With PET-MAD-S 1.6 (machine-learned potential), we obtain for Hf4PtRh intermetallic [P4/mmm] (remark: without LO-TO splitting) a highest Γ-point phonon frequency of 168 1/cm.
Calculations on the calcium titanium oxide CaTi2O4 [Cmcm] with r2SCAN yield a cell volume per atom of 10.7 Å^3/atom. When CaTi2O4 (Cmcm) is measured, the volume is 10.87 Å³/atom (diffraction).
With PBEsol, we obtain for the calcium magnesium oxide Ca2MgO3 [P-3m1] an incompressibility of 125 GPa.
With MS0, we obtain for LuIn2GaN4 [P3m1] a cell volume per atom of 14.8 Å^3/atom.
Calculations on the barium silver phosphide BaAg2P4 [Fddd] with PBEsol yield an incompressibility of 44 GPa.
Calculations on BaZrSb2O8 [P-3m1] (on the lattice of BaZrP2O8) with PBEsol yield a calculated minimum direct band gap of 2.603 eV.
Calculations on CdScSe2 [P4/mmm] with r2SCAN yield a resistivity–mean free path product in the basal plane of 14.01 10⁻¹⁶ Ω m² and a c-axis resistivity–mean free path product of 19.52 10⁻¹⁶ Ω m².
With r2SCAN, we obtain for MnAlSi [I4mm] (remark: without LO-TO splitting) a highest Γ-point phonon frequency of 512 1/cm.
With MACE-MPA-0 (machine-learned potential), we obtain for CaBO3 [P1] (remark: without LO-TO splitting) a highest Γ-point phonon frequency of 1401 1/cm.
Calculations on chalcopyrite zinc germanium diphosphide (+3.38% shear strain between [100] and [001]) with LDA yield an E(ε) − E(0) of 4.768 meV/atom and a τ of 2.327 GPa.
Calculations on the gold cadmium tin telluride Au2CdSnTe4 [I-42m] with r2SCAN+SOC yield a density of electronic states g(E) within roughly 0.2 eV on either side of the Fermi level of 0.068 states/eV per atom.
With PBEsol, we obtain for In4AlN4Sb [R3m] a density of electronic states g(E) within roughly 0.2 eV on either side of the Fermi level of 0.148 states/eV per atom.